Calculations on HfO6Pb2Zr (space group P4mm) (pressure: 7.5 GPa) with DFT (PBEsol) yield an atomic volume of 13.6 Å³ per atom. Calculations on BGaP2 (space group P3m1) ((0001)-plane biaxial strain: -1%) with DFT (PBEsol) yield an atomic volume of 15.3 Å³ per atom. Calculations on BrF3 (space group Cmc21) (under uniaxial strain of +1% in the [001] direction) with r²SCAN+D3(BJ) (remark: doubtful) yield an atomic volume of 15.1 Å³ per atom. As measured, unstrained BrF3 (Cmc21) has a volume of 16.07 Å³/atom (diffraction). With DFT (PBE), we obtain for argutite (GeO2) (under uniaxial strain of -1.5% in the [001] direction) an atomic volume of 9.6 Å³ per atom. In the lab, unstrained GeO2 (P42/mnm) shows a volume of 9.26 Å³/atom (diffraction). With MS2, we obtain for GeSn (space group P63mc) (pressure: 6 GPa) an atomic volume of 26.2 Å³ per atom. Calculations on HfO4Zr (space group R-3m) with SevenNet-l3i5 (machine-learned potential) yield an atomic volume of 11.1 Å³ per atom. With SevenNet-l3i5+D3(BJ) (machine-learned potential), we obtain for O4ScTa (space group P-4m2) an atomic volume of 10.5 Å³ per atom. Calculations on MgCdSSe (space group Pmm2) with DFT-LDA yield an atomic volume of 24.4 Å³ per atom. With DFT (PBEsol), we obtain for ScAsO4 (space group I-4) an atomic volume of 22.7 Å³ per atom. With EAM (force field), we obtain for AgAlCo2 (space group P-6m2) an atomic volume of 14.0 Å³ per atom. With r2SCAN meta-GGA, we obtain for AsB2Sb (space group Pmm2) an atomic volume of 15.8 Å³ per atom. Calculations on Fe2Mn (space group P-3m1) ((10-10)-plane biaxial strain: -0.75%) with SevenNet-0 (machine-learned potential) yield an atomic volume of 11.2 Å³ per atom. Calculations on Al3C4HfTa (space group P-6m2) with DFT (PBEsol) yield an atomic volume of 11.3 Å³ per atom. With PBE+U, we obtain for CrMn2O8Zn2 (space group Pmn21) an atomic volume of 10.7 Å³ per atom. With DFT-LDA, we obtain for Hf3SnO8 (space group P-43m) an atomic volume of 10.7 Å³ per atom. Calculations on Nb2O8RuW (space group Cmm2) ((001)-plane biaxial strain: +1%) with PET-OMat-S (machine-learned potential) yield an atomic volume of 12.0 Å³ per atom.